Calculated properties

At the PBEsol level, Cr2AlNbTe6 [R3, #146] shows an atomic volume of 24 Å3/atom.

At the revPBE level, PbSnHf2O6 [P4/mmm, #123] shows an atomic volume of 15 Å3/atom.

At the PBEsol level, ZrIr4Ag [F-43m, #216] shows a density of states within about 0.2 eV of the Fermi energy of 1.087 states/eV per atom.

At the PBE level, Mg2ZrTiS6 [R3] (-2% uniaxial strain along [11-20]) shows a lowest optical-branch frequency at the BZ center (negative for an imaginary mode) of 89.76 cm⁻¹.

According to PBE0@PBE, a sheet of SiP has a calculated VBM–CBM gap of 3.2 eV.

At the PBEsol level, a 2D slab of NbSe2 (+3.6% biaxial strain in its plane) (remark: without LO-TO splitting) shows a highest Γ-point phonon frequency of 268 cm⁻¹.

According to PBE, ordered W0.75Mo0.25O3 [Pmm2, #25] (-2.4% uniaxial strain along [010]) has a largest O–ligand distance in the first coordination shell of 1.906 Å and an average lateral strain of 0.949 %.

At the MACE-MPA-0+D3(BJ) (machine-learned potential) level, HfPtS4 [P2/m, #10] (+0.8% biaxial strain in the (001) plane) shows an atomic volume of 20 Å3/atom.

At the SevenNet-l3i5 (machine-learned potential) level, RhAg2Cu2Al5 [Cm] shows an atomic volume of 16 Å3/atom.

According to rev-vdW-DF2, Ga2SbBr [P-6m2, #187] has a ρ of 4.668 g/cm³, a mean nearest-neighbor separation of 2.683 Å, an a-axis length of 3.727 Å, a unit-cell edge length c of 20.17 Å and a Br-site bond length averaged over the 3 nearest neighbours of 2.763 Å.

At the PBEsol level, fluorite-type PtAl2 [Fm-3m, #225] shows a bulk modulus B of 139 GPa.

At the GFN1-xTB (tight binding) level, 4H-Ge shows an atomic volume of 24 Å3/atom. In experiments on Ge (Fd-3m), the volume is 22.63 Å³/atom (diffraction).